First-principles data

Mo3W4 [I4/mmm] (+1% uniaxial strain parallel to [110]) was studied in DFT (r2SCAN), where its lattice parameter a equals 3.174 angstrom, its c equals 22.11 angstrom, its volumetric mass density equals 15.26 g/cm³, its average distance from each atom to its closest neighbor equals 2.730 angstrom, its smallest first-neighbour distance of tungsten equals 2.731 angstrom and its largest W–ligand distance in the first coordination shell equals 2.761 angstrom.
Within OFR2, YSc3Sb3Te [Amm2] is found to have a density of states N(E) averaged over approximately E_F ± 0.4 eV of 0.360 states/eV per atom.
H6FeO3F3 [R3m] was studied in PET-OMat-S (machine-learned potential) (remark: not the ground state; doubtful: it relaxed to a cell whose proportions differ from the given one's by over 8%), where its elastic tensor component C44 equals 9.15 GPa, its polycrystalline Poisson's ratio ν (Hill average) equals 0.405, its polycrystalline P-wave velocity equals 4.485 km/s, its isotropic aggregate V_S equals 1.791 km/s and its θ_D from the mean sound velocity equals 275.0 K.
TiVO4 [Cmmm] was studied in hybrid DFT (HSE06), where its magnetic moment equals 0.17 μ_B/atom.
Pd8Mo [I4/mmm] ((001) in-plane biaxial strain of +0.75%) was studied in MACE-MPA-0 (machine-learned potential), where its energy relative to the unstrained structure equals 0.908 meV per atom and its average in-plane stress (tensile positive) equals 1.235 GPa.
MgSiS3 [C2/c] was studied in B3PW91, where its calculated energy gap equals 3.52 eV.
Within HSE12, In5Ag [I4/mcm] (under an applied pressure of 2 GPa) is found to have a density of states N(E) averaged over approximately E_F ± 0.4 eV of 0.291 states/eV per atom.
Within mBEEF, CdCoFe14 [Cmmm] ((001) in-plane biaxial strain of +2.4%) is found to have a calculated energy gap of 0.00 eV.
Within HISS, carbon dioxide-III [Cmce] (under an applied pressure of 1 GPa) is found to have an electron band mass of 0.71 m_0.
MgCdHfO4 [Imma] was studied in GW (G0W0@r²SCAN), where its calculated min. direct gap equals 4.483 eV.
Within MACE-MPA-0 (machine-learned potential), Zr2Sr2N5 [P4/mmm] is found to have a min. optical phonon freq. at Γ (imag. as negative) of 31.05 cm^-1.
Al2ZnB6 [P6/mmm] was studied in WC, where its density of states N(E) averaged over approximately E_F ± 0.2 eV equals 0.103 states/eV per atom.
Al2Rh3Ru3 [Pmmm] was studied in hybrid DFT (HSE06) (remark: without LO-TO splitting), where its maximum zone-center phonon frequency (no LO-TO splitting) equals 295 cm^-1.
Within GW (G0W0@r²SCAN), InKP2S7 [C2] is found to have a calculated energy gap of 3.73 eV.
CdLaPTe [R-3m] was studied in TASK, where its electron band mass equals 0.23 m_0.
Within DFT (r2SCAN), GeO2 (germanium oxide) [I4/m] is found to have an atomic volume of 11.4 Å3/atom. Experiment gives GeO2 (P42/mnm) a volume of 9.26 Å³/atom (diffraction).
AlCuOSe [P4/nmm] (under an applied pressure of 0.5 GPa) was studied in hybrid DFT (HSE06), where its calculated energy gap equals 0.00 eV.
VTaSi2As2 [P4mm] (biaxially strained by +3.6% in the (110) plane, cell otherwise fixed) was studied in r²SCAN+SOC, where its density of states N(E) averaged over approximately E_F ± 0.2 eV equals 0.243 states/eV per atom.
Zn2PdAgTi8 [I4/mmm] (-0.5% uniaxial strain parallel to [001]) was studied in DFT (r2SCAN), where its calculated energy gap equals 0.00 eV.
CsGeI2Br [Pmmm] was studied in DFT-PBEsol (remark: doubtful), where its electron band mass equals 0.19 m_0.
AlCr2ScO6 [R3] (+0.8% uniaxial strain parallel to [0001]) was studied in HSE06+BSE, where its lowest direct exciton binding energy equals 2.281 eV.
Within r²SCAN+rVV10, CuGeOS [P4/nmm] is found to have a density of states N(E) averaged over approximately E_F ± 0.2 eV of 0.333 states/eV per atom.
NaErO2 [I41/amd] was studied in MACE-MPA-0 (machine-learned potential), where its compression modulus equals 98 GPa.
Within MACE-MPA-0 (machine-learned potential), Sc5Fe4Pd [P4/mmm] (remark: doubtful: it relaxed to a cell whose proportions differ from the given one's by over 8%) is found to have an enthalpy of formation of -0.23 eV atom⁻¹.